{"compound": "PtTi", "space_group": "C2/m", "method": "PET-OMAD-S (machine-learned potential)", "volume [Å³/atom]": 15, "measured": "PtTi (Pm-3m): volume = 16.26 Å³/atom (diffraction)"}
{"compound": "orthorhombic Cu2ZnSnS4", "space_group": "Pmn2_1, orthorhombic", "system": "+2.4% biaxial strain in the (010) plane", "method": "GGA-PBEsol", "volume [Å³/atom]": 20, "measured": "unstrained Cu2ZnSnS4 (I-4): volume = 20.02 Å³/atom (293 K, diffraction)"}
{"compound": "BaHfAs2O8", "space_group": "P-3m1", "method": "r²SCAN", "volume [Å³/atom]": 16}
{"compound": "monoclinic Sr3Zn4Si2", "space_group": "C2/m, monoclinic", "system": "+1.5% biaxial strain in the (001) plane", "method": "r²SCAN", "volume [Å³/atom]": 25}
{"compound": "Pt5Cd", "space_group": "Cmmm", "method": "LAK", "volume [Å³/atom]": 17}
{"compound": "trigonal In2Ga3Al3Sb8", "space_group": "P3m1, trigonal", "method": "GGA-PBEsol", "volume [Å³/atom]": 30}
{"compound": "tetragonal K2Li2SeTe", "space_group": "P4mm, tetragonal", "method": "GGA-PBEsol", "volume [Å³/atom]": 26}
{"compound": "monoclinic Ta3WB4", "space_group": "Cm, monoclinic", "system": "Cm order", "method": "r²SCAN", "volume [Å³/atom]": 11}
{"compound": "orthorhombic CaGeTe2", "space_group": "Imma, orthorhombic", "method": "GGA-PBEsol", "volume [Å³/atom]": 29}
{"compound": "orthorhombic Zr2TaNi4Si4", "space_group": "Imm2, orthorhombic", "method": "GGA-PBEsol", "volume [Å³/atom]": 14}
{"compound": "tetragonal CuGa2Te4", "space_group": "P-42m, tetragonal", "method": "r²SCAN", "volume [Å³/atom]": 30}
{"compound": "triclinic HfZrPdS6", "space_group": "P1, triclinic", "system": "+1% biaxial strain in the (010) plane", "method": "r2SCAN+D3(BJ)", "volume [Å³/atom]": 21}
{"compound": "monoclinic ordered Pd2In0.5Ga2.5", "space_group": "Cm, monoclinic", "method": "GGA-PBEsol", "volume [Å³/atom]": 17}
{"compound": "monoclinic TiMo4Ru", "space_group": "C2/m, monoclinic", "method": "PET-OMat-S (machine-learned potential)", "volume [Å³/atom]": 15}
{"compound": "monoclinic C28H18N2O2", "space_group": "P2_1/c, monoclinic", "system": "at 1.5 GPa", "method": "rVV10", "volume [Å³/atom]": 9, "measured": "C28H18N2O2 (P21/c) at ambient pressure: volume = 9.75 Å³/atom (296 K, diffraction)"}
{"compound": "Ga3AlTeSe3", "space_group": "P3m1", "method": "HSE06+D3", "volume [Å³/atom]": 27}
{"compound": "tetragonal TiTe3", "space_group": "P4/mmm, tetragonal", "method": "SCAN+rVV10", "volume [Å³/atom]": 28}
{"compound": "trigonal BAl3N3Sb", "space_group": "P3m1, trigonal", "method": "rev-vdW-DF2", "volume [Å³/atom]": 13}
{"compound": "NbNi4", "space_group": "I4/m", "method": "r2SCAN+rVV10", "volume [Å³/atom]": 12}
{"compound": "cubic HfPo", "space_group": "F-43m, cubic", "method": "PET-MAD-S 1.6 (machine-learned potential)", "volume [Å³/atom]": 36, "measured": "HfPo (P63/mmc): volume = 23.95 Å³/atom (diffraction)"}
{"compound": "hexagonal Mg2Al2O5", "space_group": "P6_3/mmc, hexagonal", "method": "r²SCAN", "volume [Å³/atom]": 10}
{"compound": "trigonal ordered GaTe0.5Se0.5", "space_group": "P3m1, trigonal", "method": "rev-vdW-DF2", "volume [Å³/atom]": 28}
{"compound": "Cu2SnTe3", "space_group": "Imm2", "method": "HSE", "volume [Å³/atom]": 29}
{"compound": "tetragonal RuAg7", "space_group": "I4/mmm, tetragonal", "method": "r²SCAN", "volume [Å³/atom]": 17}